Simulation summary

1. rhombohedral Ba3Sb2O8 in #166: hybrid DFT (HSE06) calculated energy band gap 4.67 eV
2. Cs2TiW3O12 in R3m: hybrid DFT (HSE06) calculated energy band gap 3.87 eV [experiment: CsTi0.5W1.5O6 (alloy, Fd-3m): band gap = 3.5 eV (diffuse reflectance)]
3. cubic KBiTe2 in #227: DD-RSH-CAM with spin-orbit coupling calculated energy band gap 1.11 eV
4. monoclinic MgCdAlSi2N5 in #4: hybrid DFT (HSE06) calculated energy band gap 3.86 eV